Calculated properties

Compound	Space group	System	Method	Remark	Result	experimental value
indium trichloride	C2/m	-	revPBE	it relaxed far from the starting structure	calculated direct gap Eg^dir 3.62 eV	-
orthorhombic lanthanum gallium oxide	-	-	rVV10	-	shear modulus of a randomly oriented polycrystal 74.3 GPa; isotropic modulus of elasticity E 192 GPa; isotropic Poisson's ratio 0.292; C11 223 GPa; C12 101 GPa; C13 100 GPa	-
EuCdGeSe₄	Ama2	-	HSEsol	-	local spin moment on Eu 6.93 Bohr magnetons	-
AgBiP₂Se₆	R3̄	-	B3LYP	it relaxed far from the starting structure	lattice parameter a 6.905 Å; c-axis lattice parameter 70.322 Å	a = 6.652, c = 39.615 Å (single crystal, 298 K, single-crystal X-ray diffraction)
Cd2SiO4	Fddd	-	HSE06+D3	-	calculated band-gap energy 3.32 eV	-
La₅Ge₃	P6₃/mcm	-	r²SCAN0	-	ΔHf -0.93 eV/atom	-
bixbyite lanthanum sesquioxide	-	-	vdW-DF2	-	lattice parameter a 11.610 Å	a = 11.38 Å (bixbyite type)
D019 Mn₃Ge	-	-	PBE+D3	-	local spin moment on Mn 1.78 Bohr magnetons	ordered moment 2 μB (hexagonal, for Mn, neutron diffraction)
Ca₅(BO₃)₃F	Cm	-	r²SCAN0	-	calculated band-gap energy 7.12 eV	-
LiIn	Fd3̄m	-	r²SCANh	-	ΘD 259 K	-
3C-aluminium nitride	-	-	r²SCAN+D3	-	ΔHf -1.65 eV/atom	AlN (P63mc): formation enthalpy -76.1 kcal/mol (298 K, dissociation pressure)
half-Heusler MnNiSb	F4̄3m	-	PBE+U	-	lattice parameter a 6.048 Å	a = 5.93 Å (half-Heusler)
Ta2AlC MAX phase	P63/mmc	-	PBE0	-	average volume per atom 14.2 Å³/atom	-
BaCuTeF	P4/nmm	-	vdW-DF-cx	-	average volume per atom 22.3 Å³/atom	-
vacancy-ordered double perovskite Cs2SnBr6	Fm-3m	-	HSEsol	-	calculated band-gap energy 2.52 eV	-
Cu3CdTi4O12	Im-3	-	r²SCAN+D3	-	ΔHf -2.35 eV/atom	-
A7 elemental antimony	-	-	optB86b-vdW	-	average volume per atom 31.0 Å³/atom	volume 29.99 Å³/atom (78 K, diffraction)
Sm₂Ti₂O₅S₂	I4/mmm	r2SCAN-optimized structure	PBE0	4f levels left out	calculated band-gap energy 2.68 eV	band gap 2.0 eV (approximate value)
Fe₂MnSi	Fm3̄m	-	LDA	-	local spin moment on Fe 0.44 Bohr magnetons; local spin moment on Mn 2.29 Bohr magnetons	ordered moment 2.3 μB (L2_1 full Heusler, for Mn, neutron diffraction)
iron(III) oxychloride	Pmmn	-	rev-vdW-DF2	-	bulk modulus B 39 GPa	bulk modulus 45 GPa (FeOCl type, 6 K, XRD equation of state)
caesium thiocyanate	Pnma	-	r²SCAN+rVV10	-	longitudinal velocity of sound 2.80 km s⁻¹; transverse sound speed cT 1.39 km s⁻¹; ΘD 152 K	Debye temperature 132 K (from elastic constants, from room-temperature ultrasonic elastic constants)
beta-gallium monosulfide	-	-	r²SCAN+rVV10	-	C33 36.9 GPa; C44 9.9 GPa; C66 45.5 GPa	C33 35.8 GPa (β, single crystal, Brillouin scattering), C44 9.96 GPa, C66 44.3 GPa (Brillouin scattering by Polian et al.)
DyNiSb	F-43m	on the r2SCAN structure	HSE06	4f levels left out	calculated band-gap energy 0.45 eV	band gap 0.13 eV (quoted experiment)
Nb₃Ir	Pm3̄n	-	r²SCAN+D4	-	magnetic moment 0.00 μB/atom	-
cubic potassium trifluoromanganate	-	-	revPBE+D3	-	local spin moment on Mn 4.16 Bohr magnetons	ordered moment 5.1 μB (perovskite, for Mn, neutron diffraction)
tetragonal perovskite barium metatitanate	-	-	LDA	-	ΔHf -3.51 eV/atom	formation enthalpy -1659.8 kJ/mol, or -3.4405 eV/atom (298 K)
cubic Laves phase HfV₂	-	-	optB86b-vdW	-	C33 159 GPa; C44 2.0 GPa; C66 2.0 GPa	C44 17 GPa (200 K, sound velocity)
KAg₂SbS₄	I4̄2m	geometry from r2SCAN plus rVV10 nonlocal correlation	an optimally tuned hybrid with spin-orbit coupling	-	calculated band-gap energy 1.69 eV	-
CsPbI₂Br	Pnma	-	vdW-DF2	-	lattice parameter a 9.355 Å; lattice parameter b 11.996 Å; c-axis lattice parameter 8.751 Å	-
monoclinic copper germanium sulphide	-	-	OFR2	-	bulk modulus B 82 GPa	-
ilmenite magnesium titanium trioxide	-	-	B3LYP	-	shear modulus of a randomly oriented polycrystal 91.1 GPa; isotropic modulus of elasticity E 232 GPa; isotropic Poisson's ratio 0.274; C11 338 GPa; C12 138 GPa; C13 82.2 GPa	-
rubidium iron molybdate	P3̄m1	-	vdW-DF-cx	without LO-TO splitting	top zone-centre optical mode 936 cm⁻¹	-